Computed values

crystal & space group & case & functional & result & experiment \\
\hline
LaGd3O6 & P3m1 & - & PBE & lattice constant a 3.795 angstrom; cell length c 12.03 angstrom; density ρ 7.821 g/cm3; mean nearest-neighbour (NN) spacing 2.352 angstrom & - \\
orthorhombic HfZrTi2Si4 & No. 47 & - & PBEsol & lattice constant a 3.743 angstrom; length of lattice vector b 4.433 angstrom; cell length c 7.600 angstrom; density ρ 6.292 g/cm3; mean nearest-neighbour (NN) spacing 2.631 angstrom & - \\
rhombohedral GeSi6C7 & No. 160 & at 4.5 GPa & rev-vdW-DF2 & lattice constant a 2.810 angstrom; cell length c 65.86 angstrom; density ρ 3.596 g/cm3; mean nearest-neighbour (NN) spacing 1.775 angstrom; minimum first-shell coordination distance d_min of Si 1.780 angstrom; first-shell Si bond distance (max.) 2.366 angstrom & - \\
antiferrodistortive strontium titanium oxide & - & [001] axis strained uniaxially by +1.5% & PBEsol & lattice constant a 5.473 angstrom; cell length c 7.933 angstrom; density ρ 5.130 g/cm3; mean nearest-neighbour (NN) spacing 2.090 angstrom; minimum first-shell coordination distance d_min of O 1.947 angstrom; first-shell O bond distance (max.) 1.983 angstrom & unstrained SrTiO3 (Pm-3m): density = 5.13 g/cm³ (specific gravity); unstrained SrTiO3 (tetragonal, I4/mcm): a = 5.51, c = 7.798 Å (below 105 K) \\
hexagonal PdCo2PtGe2 & No. 187 & - & PBE & lattice constant a 4.260 angstrom; cell length c 5.343 angstrom; density ρ 11.17 g/cm3; mean nearest-neighbour (NN) spacing 2.516 angstrom & - \\
tetragonal AgCuS (copper silver sulfide) & No. 129 & - & PBEsol & lattice constant a 3.907 angstrom; cell length c 6.005 angstrom; density ρ 7.371 g/cm3; mean nearest-neighbour (NN) spacing 2.465 angstrom; minimum first-shell coordination distance d_min of Ag 2.554 angstrom; first-shell Ag bond distance (max.) 2.825 angstrom & AgCuS (stromeyerite, Cmcm): density = 6.26 g/cm³ (calculated from X-ray cell) \\
rhombohedral LiBiSn2O6 & No. 146 & at 4 GPa & PBEsol & lattice constant a 5.524 angstrom; cell length c 13.85 angstrom; density ρ 7.478 g/cm3; mean nearest-neighbour (NN) spacing 2.081 angstrom; minimum first-shell coordination distance d_min of O 2.022 angstrom; first-shell O bond distance (max.) 2.399 angstrom & - \\
ferroelectric LN & No. 161 & - & PBE & lattice constant a 5.186 angstrom; cell length c 14.00 angstrom; density ρ 4.517 g/cm3; mean nearest-neighbour (NN) spacing 1.924 angstrom; minimum first-shell coordination distance d_min of Li 2.081 angstrom; first-shell Li bond distance (max.) 2.264 angstrom & a = 5.15, c = 13.863 Å (ferroelectric, single crystal, 298 K), density = 4.64 g/cm³ (trigonal, X-ray density) \\
Hf3Zr2O10 & R-3m & at 4 GPa & PBEsol & lattice constant a 3.546 angstrom; cell length c 43.43 angstrom; density ρ 9.249 g/cm3; mean nearest-neighbour (NN) spacing 2.163 angstrom; minimum first-shell coordination distance d_min of O 2.154 angstrom; first-shell O bond distance (max.) 2.191 angstrom & - \\
monoclinic InGa2AlO6 & No. 8 & ε_biax = +1.6% in the (001) plane & PBE & lattice constant a 12.72 angstrom; length of lattice vector b 3.181 angstrom; cell length c 6.008 angstrom; density ρ 5.309 g/cm3; mean nearest-neighbour (NN) spacing 1.903 angstrom; minimum first-shell coordination distance d_min of Al 1.839 angstrom & - \\
t-tellurium & - & ε_biax = +2% in the (0001) plane & PBE+D3(BJ) & lattice constant a 4.396 angstrom; cell length c 5.884 angstrom; density ρ 6.455 g/cm3; mean nearest-neighbour (NN) spacing 2.908 angstrom; minimum first-shell coordination distance d_min of Te 2.908 angstrom; first-shell Te bond distance (max.) 2.908 angstrom & unstrained Te (P3121): a = 4.45, c = 5.93 Å (298 K); unstrained Te (hexagonal chains, P3121): density = 6.25 g/cm³ (298 K) \\
HfTiGe2 & Cmmm & +2.25% biaxial strain in the (100) plane & PBEsol & lattice constant a 3.725 angstrom; length of lattice vector b 4.870 angstrom; cell length c 7.642 angstrom; density ρ 8.903 g/cm3; mean nearest-neighbour (NN) spacing 2.637 angstrom; minimum first-shell coordination distance d_min of Hf 2.732 angstrom & - \\
K2Fe4O7 & P-31m & - & PBE+U & lattice constant a 5.270 angstrom; cell length c 6.943 angstrom & - \\
CdSn2O5 & Cmcm & - & PBE & lattice constant a 3.979 angstrom; length of lattice vector b 10.86 angstrom; cell length c 10.84 angstrom; density ρ 6.094 g/cm3; mean nearest-neighbour (NN) spacing 2.077 angstrom; minimum first-shell coordination distance d_min of Cd 2.170 angstrom & - \\
tetragonal RbInZr2O6 & No. 121 & - & PBE & lattice constant a 5.747 angstrom; cell length c 8.318 angstrom; density ρ 5.787 g/cm3; mean nearest-neighbour (NN) spacing 2.200 angstrom; minimum first-shell coordination distance d_min of Rb 2.847 angstrom; first-shell Rb bond distance (max.) 3.134 angstrom & - \\
NbWTi2O8 & Pm & -1% biaxial strain in the (001) plane & r2SCAN & lattice constant a 4.716 angstrom; length of lattice vector b 2.870 angstrom; cell length c 9.637 angstrom; density ρ 6.371 g/cm3; mean nearest-neighbour (NN) spacing 1.946 angstrom; minimum first-shell coordination distance d_min of W 1.927 angstrom & - \\
hexagonal HfZrN2 & No. 187 & ε_biax = -1% in the (0001) plane & PBEsol & lattice constant a 3.110 angstrom; cell length c 5.440 angstrom; density ρ 10.85 g/cm3; mean nearest-neighbour (NN) spacing 2.246 angstrom; minimum first-shell coordination distance d_min of Zr 2.267 angstrom; first-shell Zr bond distance (max.) 2.267 angstrom & - \\
hexagonal ZrNi6Si6 & No. 191 & [0001] axis strained uniaxially by -0.75% & r2SCAN & lattice constant a 4.924 angstrom; cell length c 7.467 angstrom; density ρ 6.481 g/cm3; mean nearest-neighbour (NN) spacing 2.357 angstrom; minimum first-shell coordination distance d_min of Zr 2.573 angstrom; first-shell Zr bond distance (max.) 3.094 angstrom & - \\
monoclinic Mo4SSe7 & No. 6 & [100] axis strained uniaxially by -2% & r2SCAN+D3(BJ) & lattice constant a 5.573 angstrom; length of lattice vector b 3.300 angstrom; cell length c 12.99 angstrom; density ρ 6.731 g/cm3; mean nearest-neighbour (NN) spacing 2.479 angstrom; minimum first-shell coordination distance d_min of Mo 2.388 angstrom & - \\
trigonal GeBiSb3Te7 & No. 156 & - & rev-vdW-DF2 & lattice constant a 4.325 angstrom; cell length c 23.73 angstrom; density ρ 6.651 g/cm3; mean nearest-neighbour (NN) spacing 3.044 angstrom & - \\
monoclinic Tl2V3BiO8 & No. 12 & - & PBE+U & lattice constant a 10.71 angstrom; length of lattice vector b 6.200 angstrom; cell length c 7.202 angstrom; β (conventional cell) 122.4 degrees & - \\
orthorhombic TiTaCu2 & No. 25 & - & PBE & lattice constant a 2.750 angstrom; length of lattice vector b 4.633 angstrom; cell length c 4.728 angstrom; density ρ 9.811 g/cm3; mean nearest-neighbour (NN) spacing 2.734 angstrom & - \\
monoclinic GaNbO4 (gallium orthoniobate) & No. 12 & - & PBEsol & lattice constant a 12.54 angstrom; length of lattice vector b 3.789 angstrom; cell length c 6.613 angstrom; density ρ 5.038 g/cm3; mean nearest-neighbour (NN) spacing 1.884 angstrom; β (conventional cell) 108.0 degrees & a = 12.66, b = 3.792, c = 6.615 Å (diffraction, on the paper's own axes) \\
trigonal TaWS3Se & No. 156 & - & PBE+D3(BJ) & lattice constant a 3.259 angstrom; cell length c 12.18 angstrom; density ρ 8.003 g/cm3; mean nearest-neighbour (NN) spacing 2.458 angstrom & - \\